[hybrid DFT (HSE06)] As1 H1 Sr1 (R3m): volume per atom = 22 Å3/atom
[AM05] rutile TiO2: volume per atom = 10 Å3/atom; vs experiment: volume = 10.38 Å³/atom (diffraction)
[PET-OMat-S (machine-learned potential)] Bi1 In1 (P2/m), superlattice with a 3 + 3 repeat: volume per atom = 31 Å3/atom; vs experiment: Bi1 In1 (P4/nmm): volume = 29.88 Å³/atom (diffraction)
[DFT (r2SCAN)] As2 Fe3 Hf1 Ti1 (R3m), superlattice with a 2 + 2 repeat: volume per atom = 14 Å3/atom